DFT results

W3Ta3B2P2 [Amm2] by DFT (PBEsol) -> electronic DOS in a window of about ±0.4 eV centered on the Fermi energy 0.512 states/eV per atom
AgP₂SbSe₆ [C2], two-dimensional crystal, 1L nanosheet by PBE+D3(BJ) (remark: doubtful) -> conduction-band effective mass 0.47 m0
Cu₄TiW₃ [I4mm] by DFT (PBE) -> ΔH_f 0.25 eV atom⁻¹
C₂TaZr [R-3m], (10-10) surface plane, 5.6 Å thin film by DFT (LDA) (remark: doubtful: it includes the strain energy of another functional's geometry) -> γ_surf 3.99 J m⁻²
CMoSiW [P31m] by SevenNet-0 (machine-learned potential) -> ΔH_f -0.22 eV atom⁻¹
Al₂C₄Ti₃W₃ [P-3m1], aluminum-site iron, with 16.7% iron by DFT (PBE) -> electronic DOS in a window of about ±0.4 eV centered on the Fermi energy 0.399 states/eV per atom, degree of spin polarisation around E_F -6.13 %, total magnetization of the cell 3.12 μ_B, largest on-site spin moment 2.695 μ_B
dicopper oxide [Pn-3m] by AM05 -> cell volume per atom 12.7 A^3/atom [lab value: volume 12.97 Å³/atom (diffraction)]
AlGa₂InO₆ [Cm], neutral aluminum on the gallium site (4-fold site), 30-atom cell, chemical potentials of the pure elements by DFT (LDA) (remark: doubtful: it includes the strain energy of another functional's geometry) -> formation enthalpy -2.49 eV
LaYSc2O6 [Cm], (010) surface, 3.5 Å film by hybrid DFT (HSE06) -> valence band maximum below the vacuum level 6.15 eV
ordered K₀.₈Na₀.₂Cl [C2/m], (100) surface plane, 12.8 Å thin film by PBE+D3(BJ) -> valence band maximum below the vacuum level 4.82 eV
CoFeNi [I4mm], (100) surface plane, 3.7 Å thin film by EAM (force field) -> γ_surf 2.04 J m⁻²
Co₆FeMnSi₈ [R3] by DFT (PBEsol) -> electronic DOS in a window of about ±0.4 eV centered on the Fermi energy 0.631 states/eV per atom, degree of spin polarisation around E_F -20.61 %, largest on-site spin moment 0.457 μ_B, energy relative to the composition-weighted average of FeCo₃Si₄ and MnCo₃Si₄ in their R3 forms 1.215 meV atom⁻¹
CdMg₃SeTe₃ [Pmm2], magnesium-site indium (next to 1 Se and 3 Te), 1 in every 12 substituted by r²SCAN0 -> calculated largest energy gap near the Fermi level 1.951 eV, largest on-site spin moment 0.184 μ_B
Th2N2BrCl [P21/m], Te substituting for Br, 1 in 4 by DFT (r2SCAN) -> ΔE_sub 2.96 eV
BAs [P63/mmc], sheet, 3 layers by hybrid DFT (HSE06) -> valence band maximum below the vacuum level 5.24 eV
dimagnesium silicide [Fm-3m], magnesium-site silver, 1 in every 32 substituted by DFT (PBEsol) -> a-axis length 6.314 angstrom, avg. dopant–NN distance (4 neighbors) 2.747 angstrom, volumetric strain based on volume per atom -0.535 %
ordered Sn₀.₈₇₅Si₀.₁₂₅ [P-43m] by hybrid DFT (HSE06) (remark: doubtful: the step to a band edge, which was taken from another method's bands, may not hold here) -> calculated electronic gap between occupied and empty levels 0.000 eV
ThGeTe [I4/mmm] by DFT (PBEsol) -> K_0 85 GPa
rock-salt HfC [Fm-3m], neutral Hf vacancy, 32-atom cell by DFT (r2SCAN) -> electronic DOS in a window of about ±0.4 eV centered on the Fermi energy 0.230 states/eV per atom
GeO₄Zr [Cmmm] by rigid-ion Morse (force field) -> cell volume per atom 11.1 A^3/atom [lab value: GeO4Zr (I41/a): volume 10.41 Å³/atom (diffraction)]
GaCl2 [Pnna], (001) surface, 14.2 Å film by DFT (PBEsol) -> γ_surf 0.04 J m⁻²
AlB2-type manganese diboride [P6/mmm] by vdW-DF-cx -> electronic DOS in a window of about ±0.4 eV centered on the Fermi energy 0.273 states/eV per atom, largest on-site spin moment 2.146 μ_B [lab value: ordered moment 2.6 μB (for Mn, 77 K)]
layered perovskite potassium tetrafluoronickelate by DFT (r2SCAN) -> largest on-site spin moment 1.724 μ_B [lab value: ordered moment 2 μB (K2NiF4 type, for Ni)]
AgCuPtZn [Pmm2], (110) surface plane, 8.9 Å thin film by r²SCAN+D3(BJ)-ATM+SOC -> calculated band gap E_g 0.00 eV
SnSiO4 [C2221], neutral H interstitial, 24-atom cell, from the pure elements by PBE+D3 (remark: doubtful: it includes the strain energy of another functional's geometry) -> formation enthalpy 0.45 eV
ordered GaP₀.₄As₀.₆ [Imm2], (100) surface plane, 3.9 Å thin film by MACE-MPA-0 (machine-learned potential) -> γ_surf 0.58 J m⁻²
Ge5C [I-4m2], neutral Ge vacancy (site 1 of 3), 30-atom cell, Ge-rich by DFT (PBE) (remark: doubtful: it includes the strain energy of another functional's geometry) -> formation enthalpy -0.55 eV
Ge₆V₂W [C222], (001) surface plane, 19.9 Å thin film by DFT (PBE) -> γ_surf 1.32 J m⁻²
Ta3NbAs3P [C2], W substituting for Nb, 1 in 4 by DFT (PBE) (remark: doubtful) -> calculated electronic gap between occupied and empty levels 0.000 eV
AlAs₂In₃P₂ [P1] by DFT (r2SCAN) -> ΔH_f -0.45 eV atom⁻¹
CdPb₃S₄ [R-3m], (11-20) surface plane, 6.2 Å thin film by DFT (PBE) -> calculated direct band gap 0.640 eV
alpha-PbO2-type germanium oxide [Pbcn], (001) surface plane, 9.7 Å thin film by PBE0@PBE -> CBM depth below vacuum 4.59 eV